DFT results

## SrIr2GeAs (space group I4mm)
PBEsol results
logarithmic mean energy of the phonons that couple: 10.8 meV
London penetration depth without defects: 63 nm
coherence length without defects: 1399 nm
product of λ and the phonons' mean square energy: 99 meV²

## BiBa$_2$ (space group I4/mmm, tetragonal)
r2SCAN results
plasma energy in r2SCAN: 1.79 eV
resistivity at 300 K of a square wire 8 nm wide in r2SCAN: 136.3 μΩ cm
phonon-limited resistivity at 77 K by Ziman's formula in r2SCAN: 27.80 μΩ cm
rise of the phonon-limited resistivity with temperature at 300 K in r2SCAN: 0.34 % per K
Drude lifetime of the electrons at 300 K in r2SCAN: 13.1 fs
ratio of the highest to the lowest resistivity by direction: 12.58

## PdRuNb$_6$ (space group Pm$\bar{3}$, cubic), wavelength: 633, thickness: 10
r2SCAN results
chroma C*: 2
share of sunlight that a flat surface absorbs: 31 %
transmittance of daylight through a film 10 nm thick: 11 %
width of the hyperbolic range of photon energy: 0.00 eV
contrast of the reflectance between polarisations at 633 nm: 0 points
mean absorption of a small sphere in water from 400 to 700 nm: 9.2 μm² per μm³

## ordered Cs$_2$TeSe$_{1.5}$S$_{0.5}$ (space group P1, triclinic)
DD-RSH-CAM with spin-orbit coupling results
calculated excess of the least direct gap over the band gap by DD-RSH-CAM: 0.03 eV

## Ni$_3$Mg$_2$Ge (space group R$\bar{3}$m, rhombohedral)
r2SCAN results
volume: 13.4 Å³ per atom

## CdSb$_2$S$_3$Br$_2$ (space group P2$_1$/m, monoclinic)
r²SCAN+D4 results
mean electron effective mass: 0.68 electron masses

## A15 Ta$_3$Si
r2SCAN results
volume: 16.6 Å³ per atom

## Y$_2$PoS (space group R$\bar{3}$m, rhombohedral)
phonons alone in PBEsol, at 300 K results
mean free path of electrons at 300 K: 18.1 nm

## Cu$_5$LaPO (space group I4/mmm, tetragonal)
r²SCAN+rVV10 results
spin polarisation of the current, negative for the minority spin: 0.0 %
root-mean-square Fermi velocity: 6.56 10⁵ m/s
lowest plasma frequency of any direction: 0.51 eV
resistivity times mean free path: 21.7 10⁻¹⁶ Ω m²
resistivity times mean free path, along the best axis: 14.7 10⁻¹⁶ Ω m²
resistivity times mean free path, along the worst axis: 564.3 10⁻¹⁶ Ω m²

## ScKTe$_2$ (space group R$\bar{3}$m, rhombohedral)
r²SCAN+rVV10 results
volume: 31.9 Å³ per atom

## digallium triselenide (space group I$\bar{4}$m2, tetragonal)
r²SCAN+rVV10 results
density: 4.88 g/cm³
cohesive energy: 3.40 eV/atom
experiment: Ga2Se3 (phase not stated): cohesive energy = 3.37 eV per atom (heats of formation)

## SrNa$_2$SbH (space group P4/mbm, tetragonal)
r²SCAN+rVV10 results
density: 3.56 g/cm³
energy above competing phases: 19 meV/atom
cohesive energy: 2.59 eV/atom

## (NO2)AgF4 (space group I4/m)
r²SCAN+rVV10 results
volume: 18.6 Å³ per atom

## Ra5Ba (space group Cmmm), wavelength: 633, thickness: 10
r²SCAN, from the optical spectrum results
plasma energy of the free electrons: 2.68 eV

## Zn$_2$BaO$_3$ (space group Cmc2$_1$, orthorhombic)
DD-r²SCANH with spin-orbit coupling results
calculated band gap: 4.60 eV

## LiBa2AlS4 (space group P21/m)
r²SCAN+rVV10 results
mean electron effective mass: 0.50 electron masses

## NbH (space group Cccm)
PBEsol results
rise of the phonon-limited resistivity with temperature at 300 K: 0.38 % per K

## Sn$_4$Ca$_3$Te$_7$ (space group R$\bar{3}$m, rhombohedral), spin-unpolarized
r²SCAN+rVV10 results
formation energy: -0.94 eV per atom

## LaNi2H5 (space group Cmm2), element: H
PBEsol, harmonic results
lowest optical phonon at Γ (negative if imaginary) by PBEsol: 101 cm⁻¹
highest phonon at Γ without the LO shift by PBEsol: 1640 cm⁻¹
lowest phonon among the waves that double the cell (negative if imaginary) by PBEsol: 39 cm⁻¹
most imaginary phonon (negative, or 0 if there is none) by PBEsol: 0 cm⁻¹
top of the phonon spectrum by PBEsol: 1644 cm⁻¹
mean phonon frequency by PBEsol: 759 cm⁻¹

## ordered Sn$_{0.5}$Ge$_{0.5}$I$_2$ (space group P2/c, monoclinic)
derived from a calculation of effective masses (r²SCAN on HSE06+D3's structure, without spin-orbit coupling) results
mean hole mass within the layers in r2SCAN: 0.86 mₑ

## AuPd$_2$Ca$_2$ (space group Immm, orthorhombic)
r2SCAN results
volume: 21.6 Å³ per atom

## Zn$_4$BAsO$_4$ (space group I$\bar{4}$, tetragonal)
DD-r²SCANH with spin-orbit coupling results
calculated band gap: 2.17 eV

## AlMgLi$_2$ (space group F$\bar{4}$3m, cubic)
phonons alone in PBEsol, at 300 K results
mean free path of electrons at 300 K: 16.1 nm

## ordered Cd$_{0.5}$Zn$_{0.5}$Se$_2$C$_2$N$_2$ (space group I$\bar{4}$, tetragonal)
r2SCAN results
volume: 22.1 Å³ per atom
experiment: volume = 21.24 Å³/atom (291 K, diffraction)